Computed values

Q: What does r²SCAN give for the Ta-Nb-Mo-Al compound TaNbMo2Al12 (No. 47)?
A: The mean atomic volume is 15.3 Å³ per atom.

Task: estimate the GGA-PBEsol result for barium cadmium sulfide (BaCd2S3) (No. 65) (at 4 GPa).
Answer: mean atomic volume 24.6 Å³ per atom

Q: What does rev-vdW-DF2 give for orthorhombic SiSe2 (No. 72) (biaxial ε∥ = -0.75%, (001) plane)?
A: The mean atomic volume is 27.2 Å³ per atom.
Experiment gives unstrained SiSe2 (Ibam) a volume of 28.25 Å³/atom (diffraction).

Task: estimate the PET-OMAD-S (machine-learned potential) result for RhIrO4 (Cmmm) (at 4 GPa).
Answer: mean atomic volume 10.2 Å³ per atom

Task: estimate the MACE-MPA-0 (machine-learned potential) result for sodium copper palladium fluoride (Na4CuPdF8) (No. 2) (biaxial ε∥ = -0.8%, (100) plane).
Answer: mean atomic volume 13.6 Å³ per atom

Task: estimate the SevenNet-0+D3(BJ) (machine-learned potential) result for Li4SrS2Br2 (P4/mmm).
Answer: mean atomic volume 22.2 Å³ per atom

Task: estimate the BLYP result for tetragonal WO3 (No. 129).
Answer: mean atomic volume 14.6 Å³ per atom
Measurements on WO3 (P4/nmm) find a volume of 13.83 Å³/atom (diffraction).

Q: What does GFN1-xTB (tight binding) give for AlB3As4 (Imm2) (at 3 GPa)?
A: The mean atomic volume is 14.7 Å³ per atom.

Task: estimate the MACE-MPA-0 (machine-learned potential) result for rock-salt LiF.
Answer: mean atomic volume 8.6 Å³ per atom
Measurements on LiF (Fm-3m) find a volume of 8.17 Å³/atom (diffraction).

Q: What does GGA-PBE give for TiVSiGe (Pmm2) (+1.2% biaxial strain in the (001) plane)?
A: The mean atomic volume is 15.0 Å³ per atom.

Q: What does GGA-PBE give for HfZrTiSiO8 (No. 119) (biaxial ε∥ = +0.8%, (001) plane)?
A: The mean atomic volume is 11.9 Å³ per atom.

Q: What does GGA-PBE give for chromium zirconium fluoride (CrZrF6) (No. 225)?
A: The mean atomic volume is 17.5 Å³ per atom.